Compound, Space group, System, Method, Result, experiment
t-LaO4V(110), -, film thickness 10.5 Å, GGA-PBEsol, E_vac − E_CBM 4.3 eV, -
InGaS3, R3c, -, r²SCAN, calculated band gap 0.6 eV, InGaS3 (P61): band gap = 2.73 eV (imaging spectroscopic ellipsometry)